DFT results

[LDA] Se2SiO6 (P21/c, no. 14), (010) slab, d_slab = 6.5 Å: computed VBM–CBM gap = 2.48 eV
[HSE06@PBE] SnGe2Te3 (Cm, no. 8): computed VBM–CBM gap = 0.43 eV
[GW (G0W0@PBE)] Ga4Te2SeS (P3m1, no. 156): computed VBM–CBM gap = 0.87 eV
[HSE06@PBE] Al3P2As (P3m1), (11-20) surface, 5.9 Å film: computed VBM–CBM gap = 1.02 eV
[r²SCAN] Co-Pd-Ni compound CoPd2Ni (Pmm2, no. 25): computed VBM–CBM gap = 0.00 eV
[HSE06] B1 PbS, (110) slab, d_slab = 6.4 Å: computed VBM–CBM gap = 0.00 eV [experiment: bulk PbS (Fm-3m): band gap 0.41 eV (powder, diffuse reflectance)]
[HSE06] GaAlN2 (R3m), (11-20) surface, 4.7 Å film: computed VBM–CBM gap = 2.55 eV
[mBJ] In4HfGeSi2O14 (Cm, no. 8): computed VBM–CBM gap = 4.65 eV
[HSE06@PBE] WMoSTe3 (Pm): computed VBM–CBM gap = 1.02 eV
[PBE] indium aluminum gallium nitride In2AlGa3N6 (Cm, no. 8): computed VBM–CBM gap = 0.98 eV
[PBEsol] Co (Fm-3m), (110) surface, 6.2 Å film: computed VBM–CBM gap = 0.00 eV [experiment: bulk Co (A1, Fm-3m): band gap 0 eV (metallic, no gap)]
[HSE06] CrSiTe3 (R-3, no. 148), sheet, layer count 3 (remark: doubtful: the step to a band edge, which was taken from another method's bands, may not hold here): computed VBM–CBM gap = 0.94 eV [experiment: bulk CrSiTe3 (layered rhombohedral R-3): band gap 0.4 eV (single crystal, 300 K, UV-visible absorption)]
[r²SCAN+D3(BJ)] m-GaTe, sheet, layer count 2: computed VBM–CBM gap = 1.20 eV [experiment: GaTe (C2/m): band gap 1.67 eV (nanostructure, 4 layers, room-temperature photoluminescence peak)]
[PBEsol+D3(BJ)] beta-Si3N4 (P63/m), (0001) surface, 7.2 Å film: computed VBM–CBM gap = 1.74 eV [experiment: bulk Si3N4 (amorphous): band gap 5.0 eV (approximate value)]
[HSE06] HfSeS (Cm, no. 8): computed VBM–CBM gap = 1.27 eV
[HSE06] cesium vanadium bromide CsVBr3 (P63/mmc, no. 194), (11-20) slab, d_slab = 14.9 Å (remark: not the ground state): computed VBM–CBM gap = 2.54 eV
[rSCAN] ZrSn2Se5S, sheet: computed VBM–CBM gap = 0.70 eV
[revPBE] antifluorite Na2Te, (111) slab, d_slab = 4.1 Å: computed VBM–CBM gap = 2.38 eV
[PBEsol] alpha-quartz SiO2 (P3221, no. 154), (0001) slab, d_slab = 5.5 Å: computed VBM–CBM gap = 3.48 eV [experiment: bulk SiO2 (quartz, P3121): band gap 9.0 eV (approximate)]
[AM05] GaAlS3 (C2/m), (001) surface, 13.5 Å film: computed VBM–CBM gap = 1.52 eV
[HSE06@PBE] 2H-WTe2 (P63/mmc), sheet, 2 layers: computed VBM–CBM gap = 1.46 eV [experiment: WTe2 (1T', 6-layer polytype): band gap 0.06 eV (quantum spin Hall monolayer on bilayer graphene/6H-SiC, scanning tunneling spectroscopy)]
[GW (G0W0@PBE)] AlB3P4 (P-43m, no. 215): computed VBM–CBM gap = 1.55 eV
[HSE06@PBE] GeSi2 (Imma, no. 74): computed VBM–CBM gap = 1.03 eV
[r²SCAN] monoclinic AgO, (001) slab, d_slab = 10.7 Å (remark: doubtful: the gap is so narrow that the bands may be crossed or inverted): computed VBM–CBM gap = 0.05 eV [experiment: bulk AgO (P21/c): band gap 1.1 eV (upper end of a quoted experimental range)]
[HSE06@PBE] Cd2AlGa3S8 (C2): computed VBM–CBM gap = 3.34 eV
[LDA] Sn2S3Se (Cm, no. 8), sheet, 1-layer slab: computed VBM–CBM gap = 0.94 eV
[HSE06@PBE] B4 MgSe, (11-20) slab, d_slab = 6.3 Å: computed VBM–CBM gap = 3.71 eV [experiment: bulk MgSe (zinc blende, F-43m): band gap 4.05 eV (300 K)]
[PBE] cobalt nickel germanide CoNiGe2 (Pmn21, no. 31), (010) slab, d_slab = 21.3 Å: computed VBM–CBM gap = 0.00 eV
[HSE06] cadmium manganese chloride CdMnCl4 (C2/m, no. 12): computed VBM–CBM gap = 4.34 eV
[PBE+D3] magnesium indium antimonide MgIn2Sb (Cm, no. 8), (010) slab, d_slab = 10.3 Å: computed VBM–CBM gap = 0.00 eV
[HSE06] wurtzite InN (P63mc), (11-20) surface, 8.8 Å film: computed VBM–CBM gap = 1.20 eV [experiment: bulk InN (P63mc): band gap 0.7 eV (300 K, direct)]
[PBE+D3] CuAlNCl (P3m1, no. 156), (11-20) slab, d_slab = 4.9 Å: computed VBM–CBM gap = 1.00 eV